formula, space group, case, functional, cell volume per atom [A^3/atom], lab value
Mn2NiIn3, P4/mmm, -, SOGGA, 15.9, -
In2Ga2BAs5, Cm, -1% uniaxial strain along [100], DFT (r2SCAN), 22.6, -
Ag2PbSnO4, P-6m2, at 3 GPa, DFT (r2SCAN), 16.3, -
TaTiCo2, P4/mmm, -, DFT-PBEsol, 13.2, -
lithium nickel oxide, I4_1/amd, -, DFT-PBEsol, 8.0, -
C32H22Br2O2, P-1, at 2 GPa, rVV10, 9.1, "C32H22Br2O2 (P-1) at ambient pressure: volume = 10.48 Å³/atom (153 K, diffraction)"
CAuClSe, Cmcm, -0.5% biaxial strain in the (010) plane, r2SCAN+D3(BJ), 26.1, -
Sr4Al5La, P4/mmm, -, DFT (r2SCAN), 30.2, -
La2Cr2CSi2, I4/mmm, at 2 GPa, DFT-PBEsol, 17.2, -
CuIrNi2Al4, Pmm2, -, DFT (r2SCAN), 12.5, -
silver bifluoride, P6_3/mmc, +0.8% biaxial strain in the (0001) plane, HISS, 14.5, -
Sc3PtCu2Al3, P-62m, -, DFT (r2SCAN), 17.0, -
Y2IrNi3, R-3m, -, PET-OMat-S (machine-learned potential), 16.0, -
Nb10Mo, C2/m, at 8 GPa, DFT (r2SCAN), 17.0, -
Hf4CoP, P4/mcc, -, DFT-PBEsol, 17.3, -
Mn3PO7, R3m, -, SevenNet-0 (machine-learned potential), 12.3, -
MgCrRh2, P4/mmm, -, AM05, 13.9, -
Y4N2STe2, C2/m, +0.8% uniaxial strain along [001], DFT-PBEsol, 23.4, -
Ti3Cu4, I4/mmm, -, AM05, 13.5, volume = 13.86 Å³/atom (diffraction)
La3GdIn4, P4/mmm, -, DFT-PBEsol, 28.6, -
Si2H7N3O2, P-1, -, HSE06+D3(BJ), 10.6, -
C5H4P2O3Se2, P-1, at 2 GPa, r2SCAN+D4, 13.1, -
NiPt2Cu3, Pmmm, -, OFR2, 12.6, -
CsLi2Cl3, P-4m2, -, DFT (r2SCAN), 25.3, -
SrMoF6, R-3, -, CHGNet 0.3.0 (machine-learned potential), 20.8, -
Zn2PtO4, Imma, Imma order with 62% unlike pairs, DFT (LDA), 10.6, -
TiCoAgAl, I-4m2, -, DFT (LDA), 13.7, -
Na2AgAuTe2, Pmmn, -, DFT-PBEsol, 25.9, -
Ag5Al, Cmmm, -, DFT (r2SCAN), 16.9, -
La4SnSe3, I4/mmm, -1.5% uniaxial strain along [110], DFT-PBEsol, 28.9, -
CuCd2AlTe4, I-42m, -, GAM, 34.0, -
In2AlBN4, P-6m2, -, SevenNet-0 (machine-learned potential), 12.3, -